DFT results

SnSiSSe<sub>3</sub> in P3m1 (on the lattice of SnGeSSe3) was studied in optB88-vdW, where its calculated direct band gap equals 0.554 eV.

Within DSH, KMgCuSe<sub>2</sub> in P2/c (at 2 GPa) is found to have a calculated direct band gap of 4.192 eV.

zinc tin nitride in I-42d (on the lattice of ZnTiN2) was studied in PBE0, where its calculated direct band gap equals 2.203 eV.

Within LDA, zinc aluminate spinel in Fd-3m (-2.25% uniaxial strain along [110], other dimensions held) is found to have a calculated direct band gap of 4.290 eV.

IrSbP in P21/c (+3% biaxial strain in the (001) plane, other dimensions held) was studied in r²SCAN+SOC, where its calculated direct band gap equals 0.862 eV.

Within TPSSh, tellurium disulfide in P-3m1 (-3% biaxial strain in the (0001) plane) is found to have a calculated direct band gap of 0.991 eV.

NaBiTi2O6 in P4mm was studied in CAM-B3LYP+SOC, where its calculated direct band gap equals 6.976 eV. Measurements on Na0.5Bi0.5TiO3 (alloy, R3c) find an optical gap of 3.03 eV (ceramic, direct-gap Tauc plot, UV-visible Tauc plot).

Within PBE0, Zn2SSe in P3m1 (+0.75% uniaxial strain along [0001]) is found to have a calculated direct band gap of 3.278 eV.

Within mBJ, ZnSiO3 in C2/m is found to have a calculated direct band gap of 4.694 eV.

Within HSE06, Cu<sub>2</sub>CdGeS<sub>2</sub>Se<sub>2</sub> in Fmm2 (-1.2% biaxial strain in the (001) plane) is found to have a calculated direct band gap of 1.286 eV, a strain energy per atom of 1.601 meV atom⁻¹ and an average of the two in-plane principal stresses (tension taken as positive) of -0.995 GPa.

ZnBeSe<sub>2</sub> in I-42d (+3% shear strain between [110] and [001]) was studied in DD-r²SCANH, where its calculated direct band gap equals 3.982 eV.

In<sub>2</sub>GaAl<sub>3</sub>P<sub>6</sub> in P3m1 was studied in r²SCAN, where its calculated direct band gap equals 1.550 eV.

La<sub>2</sub>In<sub>2</sub>TeSe<sub>3</sub> in Pm was studied in TPSSh, where its calculated direct band gap equals 0.887 eV.

zinc(II) sulfide in P3m1 (+1% biaxial strain in the (11-20) plane) was studied in HSE06, where its calculated direct band gap equals 3.314 eV. Experiment gives unstrained ZnS (F-43m) a band gap of 3.7 eV (295 K, optical transmission).

ScBr<sub>2</sub>I in C2/m (on the lattice of TlBr2I) was studied in HSE06, where its calculated direct band gap equals 0.610 eV.

SnGe<sub>2</sub>Si<sub>5</sub> in P-42m (+2% uniaxial strain along [001]) was studied in HSE06, where its calculated direct band gap equals 0.758 eV.

Within M08-HX, MgLiVO<sub>4</sub> in Cmcm (at 5 GPa) is found to have a calculated direct band gap of 8.940 eV. Measurements on MgLiVO4 (Cmcm) at ambient pressure find a band gap of 3.43 eV (powder, UV-Vis diffuse reflectance).

SnC7Si4 in P1 was studied in HSE06 (remark: doubtful), where its calculated direct band gap equals 0.831 eV.

Within evGW0@PBEsol, Ca<sub>2</sub>PbBr<sub>6</sub> in C2/m (+2.4% biaxial strain in the (001) plane, other dimensions held) is found to have a calculated direct band gap of 5.132 eV.

Within HSE06+D3, GaBr<sub>2</sub>I in P-1 (at 6 GPa) is found to have a calculated direct band gap of 3.545 eV.

Within HISS, BeCdSeTe in Pmm2 (+1.5% biaxial strain in the (100) plane, other dimensions held) is found to have a calculated direct band gap of 2.021 eV, a strain energy per atom of 5.003 meV atom⁻¹ and an average of the two in-plane principal stresses (tension taken as positive) of 2.051 GPa.

Within r²SCAN+rVV10, MgSiO3 in Pmma is found to have a calculated direct band gap of 5.484 eV. As measured, MgSiO3 (enstatite, Pbca) has a band gap of 8.8 eV (300 K, normal-incidence specular reflectance).

strontium scandate in Ama2 was studied in HSE06, where its calculated direct band gap equals 5.119 eV and its direction-averaged hole mass m<sub>h</sub> (harmonic mean) equals 5.545 mₑ.

GaAl<sub>2</sub>Sb<sub>3</sub> in C222 was studied in vdW-DF3-opt2, where its calculated direct band gap equals 0.598 eV.

Within GW (G0W0 from r²SCAN), MgZn5SSe5 in Cm is found to have a calculated direct band gap of 2.474 eV.

InTaO4 in Cmmm was studied in TASK, where its calculated direct band gap equals 3.738 eV.

Cu<sub>2</sub>HgSnS<sub>2</sub>Te<sub>2</sub> in Fmm2 was studied in HSE06 (remark: doubtful), where its calculated direct band gap equals 0.370 eV.

ReAlSn in P4/nmm was studied in AM05 (remark: doubtful: the gap is so narrow that the bands may be crossed or inverted), where its calculated direct band gap equals 0.606 eV.

MgBe<sub>2</sub>SeS<sub>2</sub> in Cc was studied in r²SCAN, where its calculated direct band gap equals 3.508 eV.

Within HSE06, TiAuAl in F-43m (on the lattice of HfAuAl) is found to have a calculated direct band gap of 1.160 eV.

Within vdW-DF-cx, Ba<sub>2</sub>ZrGeO<sub>6</sub> in Fm-3m (on the lattice of Ba2ZrSnO6) is found to have a calculated direct band gap of 2.516 eV.

Within HSEsol, RbBeSb in P-6m2 is found to have a calculated direct band gap of 1.438 eV.